{"formula": "CdZrO3", "sg": "R-3c", "xc": "HSE06 hybrid DFT", "volume per atom [Å3/atom]": 12.9}
{"formula": "CH₇F₅N₆O₂S", "sg": "P-1", "xc": "CHGNet 0.3.0+D3(BJ) (machine-learned potential)", "remark": "doubtful: it relaxed to a cell whose proportions differ from the given one's by over 8%", "volume per atom [Å3/atom]": 9.7, "experiment": "volume 10.11 Å³/atom (293 K, diffraction)"}
{"formula": "Zn6Hg2S6TeSe", "sg": "Imm2", "case": "-0.8% biaxial strain in the (001) plane", "xc": "r2SCAN meta-GGA", "volume per atom [Å3/atom]": 22.4}
{"formula": "SrTaO3", "sg": "I4/mcm", "case": "+0.5% uniaxial strain along [110]", "xc": "SevenNet-l3i5 (machine-learned potential)", "volume per atom [Å3/atom]": 13.4}
{"formula": "Pt₃Au₇", "sg": "Amm2", "xc": "EAM (force field)", "volume per atom [Å3/atom]": 16.4}
{"formula": "chalcopyrite copper gallium sulfide", "xc": "DFT (PBEsol)", "volume per atom [Å3/atom]": 18.3, "experiment": "volume 18.75 Å³/atom (diffraction)"}
{"formula": "TiSe3", "sg": "Cmcm", "case": "+2.4% biaxial strain in the (010) plane", "xc": "GFN1-xTB (tight binding)", "volume per atom [Å3/atom]": 19.2}
{"formula": "MAX-phase Ti₂GaN", "case": "under uniaxial strain of +2.25% in the [0001] direction", "xc": "PET-OMat-S (machine-learned potential)", "volume per atom [Å3/atom]": 13.3}
{"formula": "Hf₂NbAl", "sg": "Cmcm", "case": "under uniaxial strain of -3% in the [001] direction", "xc": "DFT (PBEsol)", "volume per atom [Å3/atom]": 18.6}
{"formula": "Ba₂AgAu₄Sb₃", "sg": "P-4m2", "case": "under uniaxial strain of +2.25% in the [110] direction", "xc": "DFT (PBEsol)", "volume per atom [Å3/atom]": 25.2}
{"formula": "BaSrTiRuO₆", "sg": "F-43m", "case": "under uniaxial strain of +3% in the [111] direction", "xc": "DFT (PBEsol)", "volume per atom [Å3/atom]": 12.3}
{"formula": "RhCuZn₄", "sg": "C2/m", "xc": "r2SCAN meta-GGA", "volume per atom [Å3/atom]": 13.2}
{"formula": "CaPt₂AlSn", "sg": "P4/nmm", "case": "under uniaxial strain of -2% in the [110] direction", "xc": "DFT (PBEsol)", "volume per atom [Å3/atom]": 19.8}
{"formula": "Ga4AlAsP4", "sg": "Imm2", "xc": "DFT (PBEsol)", "volume per atom [Å3/atom]": 20.7}
{"formula": "calcium molybdate", "sg": "I4₁/a", "case": "pressurized to 16 GPa", "xc": "DFT (PBEsol)", "volume per atom [Å3/atom]": 11.1, "experiment": "CaMoO4 (I41/a) at ambient pressure: volume 12.99 Å³/atom (298 K, diffraction)"}
{"formula": "Sc3PtAu2", "sg": "P4/mmm", "xc": "OFR2", "volume per atom [Å3/atom]": 18.5}
{"formula": "CuAg₃Si₂Se₆", "sg": "P1", "case": "pressurized to 6 GPa", "xc": "DFT (PBEsol)", "volume per atom [Å3/atom]": 20.2}
{"formula": "Mg₄IrNiIn₂", "sg": "P-6m2", "xc": "MACE-MPA-0 (machine-learned potential)", "volume per atom [Å3/atom]": 19.4}
{"formula": "Ni₆Al₅Ga", "sg": "Cmmm", "xc": "MACE-MPA-0 (machine-learned potential)", "volume per atom [Å3/atom]": 12.1}
{"formula": "Mn₃Fe₂Pd", "sg": "P3m1", "xc": "r2SCAN meta-GGA", "remark": "not the ground state", "volume per atom [Å3/atom]": 14.2}
{"formula": "Ag₃O₂", "sg": "R-3m", "xc": "MACE-MPA-0 (machine-learned potential)", "volume per atom [Å3/atom]": 17.7}
{"formula": "Pd₄Zn₃Al", "sg": "I4/mmm", "xc": "r2SCAN meta-GGA", "volume per atom [Å3/atom]": 14.0}
{"formula": "CsCd4N2As", "sg": "P4/mmm", "xc": "PET-MAD-S 1.6 (machine-learned potential)", "volume per atom [Å3/atom]": 22.4}
{"formula": "ZrPd₂NiSi₄", "sg": "Pm", "case": "under biaxial strain of +1.5% in the (100) plane", "xc": "MACE-MPA-0 (machine-learned potential)", "volume per atom [Å3/atom]": 15.1}